crystal, symmetry, case, functional, average volume per atom [A^3/atom], experiment
magnesium hydride, "P4_2/mnm, No. 136", at 16 gigapascals, GGA-PBEsol, 8.1, -
Al3GePd3Pt, "R3, No. 146", ε_biax = +0.8% in the (0001) plane, GGA-PBEsol, 14.6, -
CdMnS3Zn, "Imm2, No. 44", ε_biax = +0.75% in the (001) plane, PET-OMat-S+D3(BJ) (machine-learned potential), 21.9, -
Ba2NbO6Sc, "P4/mmm, No. 123", -, GGA-PBEsol, 13.8, -
ordered Zr0.5Ti0.5Ge, "P4/mmm, No. 123", -, LDA, 17.9, -
GeS4Sb2, "R-3m, No. 166", -, optB88-vdW, 23.4, -
ordered MnTe0.75Se0.25, "R-3m, No. 166", -, MACE-MPA-0 (machine-learned potential), 23.2, -
BiMgNa, "P4/nmm, No. 129", -, GGA-PBEsol, 28.5, -
As2GaIn2P, "I-4m2, No. 119", -, GGA-PBE, 26.6, -
ordered Mg0.125Zn0.875O, "R3m, No. 160", ε_biax = -1.5% in the (10-10) plane, rigid-ion Morse (force field), 11.6, -
LaO6Pb2Ta, "R3, No. 146", "64% unlike-species pairs, R3 ordering", GGA-PBE, 16.2, -
RuPdNiSi6, Imm2, -, optB88-vdW, 15.3, -
yttrium nickel borocarbide, "I4/mmm, No. 139", ε_biax = +2% in the (001) plane, GGA-PBE, 11.1, -
gamma-germanium telluride, "Pnma, No. 62", -, rev-vdW-DF2, 27.1, GeTe (Fm-3m): volume = 26.81 Å³/atom (diffraction)
K2AgGaF6, Fm-3m, -, GGA-PBEsol, 15.4, -
CdZnSe2, R3m, -, GGA-PBEsol, 25.1, -